First-principles data

formula & symmetry & case & method & calculated band gap [eV] & expt. \\
\hline
tetragonal Ru$_{3}$Ta$_{8}$Zn & P4/mmm & - & DFT-r2SCAN & 0.00 & - \\
SiSn & P3m1 & -1.5% biaxial strain in the (0001) plane & DFT-HSE06 & 1.00 & - \\
trigonal C$_{2}$HfNb$_{3}$P$_{2}$ & P3m1 & on the lattice of TiNb3C2P2 & DFT-PBEsol & 0.00 & - \\
hexagonal B$_{2}$CaLaNi$_{6}$Pt$_{2}$ & P6/mmm & -1% biaxial strain in the (0001) plane & DFT-r2SCAN & 0.00 & - \\
Tl2Rb2TeSe & C2/c & - & vdW-DF & 0.51 & - \\
tetragonal Co$_{4}$GaPt$_{4}$ & I4/mmm & - & HSEsol & 0.00 & - \\
orthorhombic Al$_{3}$Ge$_{2}$Mn$_{3}$Si & Amm2 & - & DFT-HSE06 & 1.90 & - \\
BeO & P42/mnm & - & r2SCANh & 9.05 & BeO (P63mc): band gap 10.59 eV (ground-state structure, not zinc-blende) \\
Ru3CoNiAl5 & P4mm & at 4 GPa & DFT-r2SCAN & 0.00 & - \\
XeF4 & I4/m & - & DD-r2SCANH & 7.93 & - \\
tetragonal AlNi$_{6}$Se$_{2}$ & I4mm & - & vdW-DF & 0.00 & - \\
tetragonal Ag$_{2}$Al$_{2}$GeTa & I4/mmm & - & DFT-PBEsol & 0.00 & - \\
rhombohedral AuF$_{2}$Li & R-3m & - & GW (G0W0@r2SCAN) & 2.51 & - \\
rhombohedral HgN$_{3}$O$_{6}$Tl & R3 & - & DD-RSH-CAM & 4.32 & - \\
tetragonal Mg$_{2}$Y$_{3}$ & P4/mmm & at 6 GPa & optB88-vdW & 0.00 & - \\
Pb3MoO6 & C2/m & on the lattice of Ca3MoO6 & DFT-HSE06 & 0.75 & - \\
skippenite (Bi2Se2Te) & R-3m & +4.5% biaxial strain in the (11-20) plane & rev-vdW-DF2 & 0.53 & unstrained Bi2Se2Te (alloy, R-3m): band gap 0.25 eV (ARPES at 10-80 K) \\
monoclinic Cd$_{2}$Hg$_{3}$S$_{2}$Se$_{3}$ & Cm & -2.4% biaxial strain in the (100) plane & B1WC & 0.48 & - \\
tetragonal Ag$_{6}$O$_{8}$SSn & I4$_{1}$/amd & +2% biaxial strain in the (110) plane & DFT-HSE06 & 0.59 & - \\
Zr3As & I-4 & on the lattice of Zr3Sb & DFT-PBEsol & 0.00 & - \\
orthorhombic Cs$_{2}$HfK$_{2}$S$_{4}$ & C222 & - & DFT-HSE06 & 3.54 & - \\
CTe2 & Pbcn & at 1 GPa & DSH & 1.10 & - \\
orthorhombic BeHg$_{2}$SSe$_{2}$ & Imm2 & - & DFT-HSE06 & 0.81 & - \\
GaAl3BP5 & R3m & -1% biaxial strain in the (10-10) plane & DFT-HSE06 & 1.80 & - \\
Nb8Ni3Au & C2/m & - & vdW-DF2 & 0.00 & - \\
Mn2Ni3 & R-3m & -1.2% biaxial strain in the (10-10) plane & SOGGA11 & 0.00 & - \\
Fe5Cu3 & R-3m & - & PBEsol+DMFT & 0.00 & - \\
trigonal Co$_{3}$FeNi$_{2}$ & P3m1 & - & PBEsol+DMFT & 0.00 & - \\
monoclinic CoSe$_{2}$ & C2/m & - & DFT-HSE06 & 0.00 & CoSe2 (Pa-3): band gap 0 eV (a metal, no gap) \\
monoclinic Ba$_{6}$CaMg$_{4}$Sr$_{5}$ & C2/m & +2% biaxial strain in the (010) plane & DFT-r2SCAN & 0.00 & - \\
cubic AlCo$_{8}$Fe$_{4}$Si$_{3}$ & Pm-3m & - & DFT (LDA) & 0.00 & - \\
tetragonal Ca$_{2}$CoNPt & P4/mmm & - & DFT-r2SCAN & 0.00 & - \\